First-principles data

When N-site O (O(N)) (site 2 of 3) in rhombohedral Sc₄In₃N₇ [R3, #146] (substituted fraction x = 1/14) is calculated with DFT (r2SCAN), the unit-cell edge length a is 8.561 angstrom, the unit-cell parameter c is 7.920 angstrom, the average distance from the dopant site to its 6 nearest neighbors is 2.336 angstrom and the ΔV/V (per-atom volumes) is 0.132 %.
When a (110)-oriented monoclinic iron(II) fluoride surface [C2/m, #12] (thickness t = 12.0 Å) is calculated with hybrid DFT (HSE06) (remark: not the ground state), the calculated band gap is 2.83 eV.
We ran rMS-RPBEl on CdHgZn2S4 [I-4] and found that its mean atomic volume is 23.0 Å³/atom.
We ran WC on Si-site Ni (Ni(Si)) (site 2 of 2) in 4H-silicon carbide (substituted fraction x = 1/16) (remark: doubtful: the moment doesn't fit the electron count, so bands are partly filled on this k-mesh) and found that its net spin magnetisation per cell is 0.812 μB and its highest spin moment of any atom is 0.350 μB.
When a (112̄0)-oriented rhombohedral NbAu₂Ag surface [R3m, #160] (thickness t = 7.3 Å) is calculated with DFT (r2SCAN), the ⟨dNN⟩ is 2.741 angstrom, the slab thickness between the outermost nuclei is 5.861 angstrom and the shortest interatomic distance is 2.471 angstrom.
We ran DFT (r2SCAN) on a (110)-oriented tetragonal AuAgIn surface [I4mm, #107] (thickness t = 10.1 Å) and found that its ⟨dNN⟩ is 2.901 angstrom, its slab thickness between the outermost nuclei is 7.992 angstrom and its shortest interatomic distance is 2.895 angstrom.
We ran DFT-LDA on rhombohedral BaSrTlInI₆ [R3, #146] and found that its mean atomic volume is 44.6 Å³/atom.
When a (100)-oriented tetragonal AgCu₂Al₄ surface [I4mm, #107] (thickness t = 4.1 Å) is calculated with DFT (r2SCAN) (remark: doubtful: it includes the strain energy of another functional's geometry), the surface energy per unit area is 1.23 J/m^2.
We ran DFT-LDA on Se-site P (P(Se)) (site 4 of 4) in monoclinic yttrium fluoroselenide [P2₁/m, #11] (substituted fraction x = 1/16) and found that its net spin magnetisation per cell is 0.976 μB and its highest spin moment of any atom is 0.584 μB.
When a nanosheet of monoclinic RhClI₂ [C2/m, #12] (layer count 1) is calculated with HSE06+D3, the calculated direct gap Eg,dir is 2.535 eV.
We ran PET-OMat-S (machine-learned potential) on In substituting for Ga in Ga2Se2Te [I41md] (1 in 12) and found that its energy of substitution is 0.13 eV.
We ran vdW-DF3-opt2 on a (100)-oriented orthorhombic GaAl₂PAs₂ surface [Immm, #71] (thickness t = 5.4 Å) (remark: doubtful: it includes the strain energy of another functional's geometry) and found that its surface energy per unit area is 1.01 J/m^2.
When a (001)-oriented tetragonal PdCuSn surface [I4/mmm, #139] (thickness t = 13.5 Å) is calculated with r²SCAN+SOC, the surface energy per unit area is 0.82 J/m^2.
We ran DFT (PBEsol) on Mg-site Bi (Bi(Mg)) in tetragonal Rb₃MgH₅ [I4/mcm, #140] (substituted fraction x = 1/4) and found that its energy of substitution is 2.69 eV.
When trigonal AuCu₅Sn₆ [P3̄1m, #162] is calculated with DFT (r2SCAN), the enthalpy of formation is -0.01 eV per atom.
We ran hybrid DFT (HSE06) on MoPd3 [R-3m] (remark: doubtful: it includes the strain energy of another functional's geometry) and found that its enthalpy of formation is -0.06 eV per atom.
When a thin (0001)-oriented layer of Ir₄Co (film thickness ~11 Å, {111}-oriented with respect to the parent cubic axes) is calculated with LDA+SOC, the work function φ is 5.81 eV.
We ran DFT-LDA on monoclinic barium pentatitanate [P2₁/c, #14] and found that its calculated largest energy gap near the Fermi level is 2.645 eV and its calculated energy of the lowest unoccupied state relative to the highest occupied state is 2.645 eV.
We ran DFT (r2SCAN) on ScBiO4 [P2/c] (remark: doubtful) and found that its harmonic mean of the directional hole effective masses is 2.277 m0.
When tetragonal ordered Hf₀.₅Ti₁.₅P [I4mm, #107] is calculated with DFT (r2SCAN), the enthalpy of formation is -1.17 eV per atom.
When Cs4Co2Se3SF2 [Cm] is calculated with hybrid DFT (HSE06), the enthalpy of formation is -1.27 eV per atom.
When Co-site Al (Al(Co)) in tetragonal Co₂NiAg [I4/mmm, #139] (substituted fraction x = 1/18) is calculated with DFT (r2SCAN), the energy of substitution is -1.16 eV.
We ran HSE12s on a neutral Ge-site vacancy (V(Ge)) in monoclinic Sr₂Ga₂Ge [C2/m, #12] (30 atoms per supercell) and found that its density of states within about 0.4 eV of the Fermi energy is 0.396 states/eV per atom.
We ran DFT (r2SCAN) on a neutral O-site vacancy (V(O)) (site 3 of 3) in monoclinic Ba₂LaNbO₆ [P2₁/c, #14] (40 atoms per supercell) and found that its largest displacement of a host atom is 0.238 angstrom.
When a neutral Ge antisite on the Si site (Ge(Si)) in orthorhombic Ba₂CuGeSi₂ [Fmmm, #69] (24 atoms per supercell) is calculated with r²SCAN+SOC, the density of states within about 0.4 eV of the Fermi energy is 0.303 states/eV per atom.
When tetragonal ZrTa₂Nb₃ [P4/mmm, #123] is calculated with TM, the density of states within about 0.2 eV of the Fermi energy is 1.542 states/eV per atom.
We ran DFT (PBEsol) on a neutral I-site vacancy (V(I)) in trigonal lithium iodate [P3, #143] (30 atoms per supercell) and found that its net spin magnetisation per cell is 0.999 μB and its highest spin moment of any atom is 0.081 μB.
We ran r²SCAN+SOC on tetragonal Cu₈Ge [I4/mmm, #139] (remark: doubtful: it includes the strain energy of another functional's geometry) and found that its enthalpy of formation is 0.01 eV per atom.
We ran DFT (PBEsol) on tetragonal SrCaGe [P4/nmm, #129] and found that its mean atomic volume is 30.6 Å³/atom. When SrCaGe (Pnma) is measured, the volume is 30.77 Å³/atom (diffraction).
When Cd-site Al (Al(Cd)) (next to 4 Te) in orthorhombic ordered CdS₀.₂₅Te₀.₇₅ [Pmm2, #25] (substituted fraction x = 1/16) is calculated with DFT (r2SCAN), the energy of substitution is 0.82 eV.
When Zn-site Cu (Cu(Zn)) (site 2 of 2) in tetragonal Zn₂SnGeP₄ [I4̄, #82] (doped with 10% copper) is calculated with DFT (PBEsol), the calculated largest energy gap near the Fermi level is 0.890 eV and the calculated energy of the lowest unoccupied state relative to the highest occupied state is 0.000 eV.
We ran DFT (PBEsol) on a (001)-oriented orthorhombic Cu₂In surface [Cmcm, #63] (thickness t = 10.7 Å) and found that its density of states within about 0.2 eV of the Fermi energy is 0.340 states/eV per atom.